Computed values

compound; space group; functional; volume [Å³ per atom]; measured
MgAu; P4/nmm; MACE-MPA-0 (machine-learned potential); 19.0; MgAu (Pm-3m): volume 17.31 Å³/atom (diffraction)
4H diamond (C); -; LDA; 5.5; C (Fd-3m): volume 5.67 Å³/atom (diffraction)